First-principles data

Calculations on RhPtZn in Cm with r²SCAN yield a ρλ along the worst axis of 13.0 ×10⁻¹⁶ Ω m².
Calculations on TlInS<sub>2</sub> in R-3m, no. 166 with HSE06 yield a calculated minimum direct band gap of 1.87 eV, a calculated energy gap including spin-orbit interaction of 1.21 eV and a calculated smallest direct gap including spin–orbit coupling (SOC) of 1.80 eV. Measurements on TlInS2 (C2/c) find a band gap of 2.2 eV (indirect). Measurements on TlInS2 (monoclinic layered, C2/c) find a smallest direct gap of 2.28 eV (300 K, optical measurements).
With r²SCAN, we obtain for Fe6CoPt in R-3m a ⟨V<sub>Bader</sub>⟩(Fe) of 11.1 Å3, a ⟨V<sub>Bader</sub>⟩(Co) of 12.3 Å3 and a ⟨V<sub>Bader</sub>⟩(Pt) of 18.9 Å3.
With r²SCAN, we obtain for CoTi2S4 in C2/m a Pugh ratio (K/G) of 1.37, a longitudinal sound velocity v<sub>L</sub> of 6.30 km/s, a transverse sound velocity of 3.83 km/s, a Debye velocity of 4.23 km/s, a Debye temperature of 497 K and a minimum lattice thermal conductivity of 1.2 W/m·K.
With GW (G₀W₀@r2SCAN), we obtain for CdGa<sub>4</sub>Sb<sub>4</sub>Se in R3m, no. 160 a calculated minimum direct band gap of 0.74 eV, a quasi-particle pole strength at the valence band top of 0.75, a quasiparticle residue at the bottom of the conduction band of 0.76, a calculated energy gap including spin-orbit interaction of 0.53 eV and a calculated smallest direct gap including spin–orbit coupling (SOC) of 0.53 eV.
With r²SCAN, we obtain for ZnIn<sub>2</sub>Ga<sub>2</sub> in P4/mbm, no. 127 a mass per unit volume of 6.75 g cm⁻³.
With r2SCAN+rVV10, we obtain for Ba<sub>5</sub>SiAt<sub>4</sub> in I4/m, no. 87 a real relative permittivity (n² − k²) at 633 nm of 1.4 and an imaginary part of the relative permittivity at 633 nm of 4.6.
With r²SCAN, we obtain for Ca<sub>4</sub>Zr<sub>3</sub>TaN<sub>8</sub> in R-3m, no. 166 an unscreened Drude plasma frequency ħω_p of 3.43 eV, a lowest of the three principal unscreened plasma energies of 3.37 eV, a ħω of the lowest plasmon of 1.25 eV, a width Δ(ħω) of the transparency band above the plasmon of 1.17 eV, a solar absorptivity of the opaque material of 67 % and a luminous transmittance of a 10 nm thick film of 82 %.
Calculations on tetragonal Ca2FeAgN in P4/mmm with r²SCAN yield a CIELAB lightness of 77, a colour parameter a* of -6, a CIELAB b* of 0.00 and a chroma in the CIE L*a*b* colour space of 6.
Calculations on Na3LiSb2Se6 in C2/m with r²SCAN yield a density of states at the Fermi energy including spin-orbit interaction of 0.41 per eV per atom.
With r²SCAN, we obtain for ZrCoNiGa in F-43m, no. 216 an ε″ (interband, 0.5 eV) of 8.6, an ε″ (interband, 0.75 eV) of 11, an ε″ (interband, 1 eV) of 14, an ε″ (interband, 1.25 eV) of 14, an ε″ (interband, 1.5 eV) of 16 and an ε″ (interband, 2 eV) of 33.
With r2SCAN+U, we obtain for CaBiCrO<sub>5</sub> in P2<sub>1</sub>/c, no. 14 an enthalpy of formation of -2.1 eV atom⁻¹.
With r²SCAN, we obtain for Ta<sub>5</sub>Mo<sub>3</sub> in P2/m, no. 10 an unscreened Drude plasma frequency ħω_p of 5.86 eV, a lowest of the three principal unscreened plasma energies of 5.29 eV, a ħω of the lowest plasmon of 14.79 eV, a −ε′/ε″ (633 nm) of 0.02, a solar absorptivity of the opaque material of 36 % and a luminous transmittance of a 10 nm thick film of 20 %.
Calculations on CsCa(CO3)2 in C2/c with r²SCAN yield a mean net atomic charge of Cs from Bader analysis of 0.91 e, a mean net atomic charge of Ca from Bader analysis of 1.69 e, a mean net atomic charge of C from Bader analysis of 2.40 e and a mean net atomic charge of O from Bader analysis of -1.23 e.
Calculations on CuPdP<sub>2</sub>O<sub>7</sub> in C2, no. 5 with r²SCAN yield an electron effective mass for density of states calculations of 8.7 mₑ, a N<sub>C</sub> (300 K) of 6.5e+20 cm^-3, a spacing of the two lowest conduction bands in the spin channel of the CBM of 0.47 eV, an effective hole mass of 12 mₑ, a hole density-of-states effective mass of 12 mₑ and a hole effective density of states (Nv) at room temperature of 1e+21 cm^-3.
Calculations on SrPdAl<sub>9</sub> in P6<sub>3</sub>/mmc, no. 194 with r²SCAN yield an occupation n_4d per Pd atom of 9.3, an occupied Pd 4d band centre relative to E<sub>F</sub> of -5.06 eV, an occupation n_3p per Al atom of 2.2 and an occupied Al 3p band centre relative to E<sub>F</sub> of -3.75 eV.
With r²SCAN, we obtain for Ba<sub>6</sub>Ag<sub>5</sub>Ge in Immm, no. 71 (remark: metallic, and in good metals electrons carry most of the heat) a Pugh ratio (K/G) of 2.07, a longitudinal sound velocity v<sub>L</sub> of 2.72 km/s, a transverse sound velocity of 1.48 km/s, a Debye velocity of 1.65 km/s, a Debye temperature of 152 K and a minimum lattice thermal conductivity of 0.30 W/m·K.
With r²SCAN, we obtain for NiRu<sub>2</sub>IrAl<sub>4</sub> in R-3m, no. 166 an average imaginary part of the interband relative permittivity (800–2500 nm) of 19.
Calculations on LiNp<sub>5</sub>S<sub>8</sub> in P1, no. 1 with r²SCAN yield a mean net atomic charge of Li from Bader analysis of 0.92 e, a mean net atomic charge of Np from Bader analysis of 1.85 e and a mean net atomic charge of S from Bader analysis of -1.27 e.
With r2SCAN+rVV10, we obtain for C11H11NO5Zn in P21 an E<sub>hull</sub> of 170 meV per atom, an atomisation energy per atom of 4.96 eV atom⁻¹ and a mass per unit volume of 1.80 g cm⁻³.
With r²SCAN, we obtain for SrPt3Al9 in R32 a ratio of absorption cross-section to particle volume for a small sphere suspended in water at wavelengths of 400 to 700 nm of 10 μm²/μm³ and a ratio of absorption cross-section to particle volume for a small sphere suspended in water at wavelengths of 700 to 1350 nm of 6.9 μm²/μm³.
Calculations on Ca<sub>3</sub>Au<sub>4</sub>Zn<sub>4</sub> in Immm, no. 71 with r²SCAN (remark: metallic, and in good metals electrons carry most of the heat) yield a Pugh ratio (K/G) of 3.28, a longitudinal sound velocity v<sub>L</sub> of 3.47 km/s, a transverse sound velocity of 1.62 km/s, a Debye velocity of 1.82 km/s, a Debye temperature of 198 K and a minimum lattice thermal conductivity of 0.50 W/m·K.
Calculations on TlMo(AsO<sub>4</sub>)<sub>2</sub> in P-1, no. 2 with r2SCAN+U yield a hole effective density of states (Nv) at room temperature of 4.2e+20 cm^-3, an energy separation to the next valence band of the same spin of 0.34 eV and an energy separation between the spin-up and spin-down valence-band maxima of 0.41 eV.
Calculations on SrCuAu<sub>4</sub>Sn<sub>2</sub> in R-3m, no. 166 with r²SCAN yield a real relative permittivity (n² − k²) at 633 nm of -6.4 and an imaginary part of the relative permittivity at 633 nm of 18.